Simulation summary

HfTiSe2Te2 (Pm), +1% biaxial strain in the (100) plane
functional: HSE06+D3(BJ)
calculated energy gap: 0.0 eV

In2CN2O2 (P6_3/mmc, hexagonal)
functional: DD-RSH-CAM
calculated energy gap: 4.2 eV

Pb3Sn3SeS5 (Cm, monoclinic), (100)-plane biaxial strain: +1.5%
functional: DFT-r2SCAN
calculated energy gap: 0.7 eV

Cs2HgBr (Cmcm, orthorhombic)
functional: HISS
calculated energy gap: 0.0 eV

MgIr2In (Fm-3m, cubic)
functional: HSEsol
calculated energy gap: 0.0 eV

ordered Sn0.125Si0.875 (I-42m, tetragonal), (001)-plane biaxial strain: -1%
functional: DFT-HSE06
calculated energy gap: 0.9 eV

NbPt2Cu (P4/mmm, tetragonal)
functional: HISS
calculated energy gap: 0.0 eV

BaMgCu2 (R3m, rhombohedral)
functional: DFT-HSE06
calculated energy gap: 0.0 eV

MgZn2O3 (Cmc2_1, orthorhombic)
functional: r²SCAN+D3(BJ)
calculated energy gap: 2.2 eV
measured: MgZn2O3 (alloy, P63mc): band gap = 3.99 eV (film, optical transmission)

Si5C (Imm2, orthorhombic)
functional: DFT-HSE06
remark: doubtful
calculated energy gap: 0.2 eV

Pd3Au (I4/mmm, tetragonal)
functional: DFT (LDA)
calculated energy gap: 0.0 eV

TiAl2 (Cmmm, orthorhombic), shear strain of +4.5% between the [100] and [001] directions
functional: DFT-HSE06
calculated energy gap: 0.0 eV

BrCl (Cmcm, orthorhombic), (100)-plane biaxial strain: +1%
functional: r²SCAN+D3(BJ)
remark: doubtful: it relaxed to a cell whose proportions differ from the given one's by over 8%
calculated energy gap: 2.0 eV

rock-salt CdS (Fm-3m), +0.5% uniaxial strain along [111]
functional: PBE0
calculated energy gap: 1.5 eV
measured: unstrained CdS (P63mc): band gap = 2.42 eV

In3SnGe2Sb3 (R3, rhombohedral)
functional: vdW-DF3-opt1
calculated energy gap: 0.0 eV

AlB2N3 (Cm), at 10 GPa
functional: DFT-HSE06
calculated energy gap: 3.9 eV